formula, space group, case, expt., theory, remark, result
Sb2Se2Te, R3m, +0.5% uniaxial strain along [0001], "unstrained Sb2Se2Te (R3m): a = 4.112, c = 29.495 Å (diffraction)", rev-vdW-DF2, -, lattice constant a 4.146 angstrom; unit cell dimension c 29.25 angstrom; volumetric mass density 6.053 g cm⁻³; avg. NN distance rNN 2.932 angstrom; shortest Sb nearest-neighbour distance 2.844 angstrom; maximum first-shell Sb–neighbour separation r_max 3.042 angstrom
cubic WFeCoSi, "F-43m, no. 216", -, -, BEEF-vdW, -, elastic Debye temperature θD 382.6 K
rhombohedral LaScO3, "R-3, no. 148", -, LaScO3 (Pnma): band gap 6.0 eV (onset of optical conductivity), B3PW91, -, calculated minimum direct band gap 6.048 eV
tetragonal Rb2ZnCl4, "I4/mmm, no. 139", -, Rb2ZnCl4 (Pnma): volume 30.21 Å³/atom (diffraction), r2SCAN, -, cell volume per atom 28 Å3/atom
rhombohedral Ti2Si5C7, "R3m, no. 160", -, -, r2SCAN, doubtful, directional harmonic mean hole mass ⟨1/mh*⟩⁻¹ 0.904 m_0
orthorhombic ZrTaO4F, "P2221, no. 17", -, -, HSE06, -, highest Γ-point phonon frequency of the simulation cell 924.5 cm⁻¹
Sc2SbTe, P-6m2, -, -, optPBE-vdW, -, cell volume per atom 26 Å3/atom
LiNaAl2S4, I-4, on the lattice of LiAgAl2S4, -, DSH, -, calculated bandgap energy 5.8 eV
HfZrMoIr, P4mm, -, -, HSE06, -, calculated bandgap energy 0.0 eV
orthorhombic TaNbMo, "Imma, no. 74", -, -, OFR2, -, "near-Fermi-level density of states (DOS, window half-width ≈ 0.2 eV) 0.459 states/eV per atom"
cubic Cr6AlGaN2, "Fm-3m, no. 225", -, -, rMS-RPBEl, -, cell volume per atom 11 Å3/atom
orthorhombic SnVGe2, "Pmc21, no. 26", on the lattice of SnSiGe2, -, r2SCAN, -, "near-Fermi-level density of states (DOS, window half-width ≈ 0.2 eV) 0.631 states/eV per atom; spin polarisation near the Fermi level 14.33 %; max. atomic spin moment ms 1.620 μB"
Au, -, +2% uniaxial strain along [110], unstrained Au (Fm-3m): plasma energy 8.7 eV, revTPSS, -, "near-Fermi-level density of states (DOS, window half-width ≈ 0.2 eV) 0.284 states/eV per atom; Fermi-surface average of vF 13.47 10⁵ m/s; isotropically averaged Drude plasma energy 8.858 eV; direction-averaged resistivity scaling figure of merit (ρ0λ) 8.566 10⁻¹⁶ Ω m²"
trigonal In2ZrF6, "P-3m1, no. 164", -, -, r2SCAN+rVV10, -, effective mass of electrons 0.60 m_0
monoclinic Cu2PbO2, "C2/c, no. 15", -, -, PBEsol, -, E_f -0.7 eV atom⁻¹
MgCd2Zn4O7, Cm, "+1% biaxial strain in the (001) plane, other dimensions held", -, PBEsol, -, E(ε) − E(0) 2.356 meV atom⁻¹; mean in-plane stress (negative in compression) 3.465 GPa
Sc2Rh4Cu2B, I4/mmm, -, -, HSE06, -, calculated bandgap energy 0.0 eV
Ti4CdC2P, P-6m2, -, -, PBEsol, -, cell volume per atom 13 Å3/atom
orthorhombic Ag2In3Sn, "Fmm2, no. 42", -, -, r2SCAN, doubtful, enthalpy of mixing ΔH_mix from the I4/mcm end members AgIn2 and AgSn2 -16.84 meV atom⁻¹
cubic Rb2LiLuF6, "Fm-3m, no. 225", -, -, PBEsol, -, min. optical phonon freq. at Γ (imag. as negative) 75.20 cm⁻¹; mean electronic dielectric constant ε∞ 2.292; mean long-wavelength refractive index 1.514; signed birefringence (nε − nω) 0.000
tetragonal Zr3Zn, "I4/mmm, no. 139", -, -, vdW-DF-C09, -, E_f -0.2 eV atom⁻¹
SbRh3, Pm-3m, -, -, sX-LDA, -, "near-Fermi-level density of states (DOS, window half-width ≈ 0.2 eV) 0.263 states/eV per atom; Fermi-surface average of vF 5.315 10⁵ m/s"
Au4In7Sn, P-43m, -, -, r2SCAN+SOC, -, calculated bandgap energy 0.0 eV
tetragonal PdIrGeSi, "P4mm, no. 99", -, -, PBEsol, -, min. optical phonon freq. at Γ (imag. as negative) -36.15 cm⁻¹